First-principles data

DFT-PBE run on Ga2InP2As [Imm2], (100) facet, 6.1 Å thin film finished: ionization energy = 5.2 eV
DFT-PBEsol run on chromium nitride (CrN) [I4/mmm], oxygen replacing nitrogen (O_{N}), 1 out of 16 finished: ΔE_sub = -1.7 eV
DFT-PBEsol run on ordered In0.5Ga0.5Bi, (001)-cut slab, thickness ≈ 15 Å finished: theoretical bandgap energy = 0.0 eV
DFT (r2SCAN) run on PdSe2 [Pa-3], (100) surface, 12.6 Å film finished: work function φ = 5.0 eV; vs experiment: PdSe2 (puckered pentagonal layered, Pbca): work function = 4.88 eV (film, 20 layers, Kelvin probe force microscopy)
PBE+D3(BJ) run on ordered WS0.5Se1.5 [P3m1], chlorine replacing selenium (Cl_{Se}) (site 1 of 3), 1 out of 12 finished: lattice parameter a = 3.229 Å, unit cell dimension c = 12.60 Å, average distance from the impurity site to the 3 nearest atoms = 2.483 Å, relative change in volume per atom = -1.322 %
MACE-MPA-0 (machine-learned potential) run on Na4ClF3 [Pm-3m] finished: volume per atom = 17 Å³ per atom
TPSS run on silver arsenate (Ag3AsO4) [P-43n] (remark: doubtful) finished: DOS within ~0.4 eV of E_F = 0.089 states/eV per atom
HSE06@PBE run on rhombohedral Bi2Se3 [R-3m], sheet, 2 layers finished: ionization energy = 5.8 eV
MACE-MPA-0 (machine-learned potential) run on Ni2Fe3 [C2/m], (110) facet, 3.7 Å thin film finished: specific surface energy = 2.3 J/m²
SCAN run on niobium (Nb) [Im-3m], (110) facet, 11.5 Å thin film (remark: doubtful: it includes the strain energy of another functional's geometry) finished: specific surface energy = 2.2 J/m²; vs experiment: Nb (Im-3m): mean surface energy = 2.1 J/m² (high temperature, printed temperature unit doubtful)
HSE06@PBE run on cubic thallium iodide, (110) facet, 5.9 Å thin film finished: ionization energy = 6.0 eV; vs experiment: TlI (Cmcm): ionisation energy = 5.6 eV (p-type)
DFT-PBE run on Ti5Al2C3 [R-3m], Nb substituting for Ti (site 1 of 3), 6.67% Nb finished: DOS within ~0.4 eV of E_F = 0.363 states/eV per atom
DFT-PBE run on CrAuS2 [R-3m], (11-20) facet, 7.1 Å thin film finished: theoretical bandgap energy = 0.3 eV
DFT-PBE run on rutile-type vanadium(II) fluoride, (001) facet, 4.9 Å thin film finished: maximum local spin moment = 2.744 μB
PBE+D3 run on ordered Sn0.5Si0.25Ge0.25O2 [I-4] (remark: doubtful) finished: harmonic average of the effective mass of holes over crystal directions = 0.824 mₑ
revPBE run on ordered In0.2Al0.8Sb [R3m] finished: theoretical direct gap E_g,dir = 0.809 eV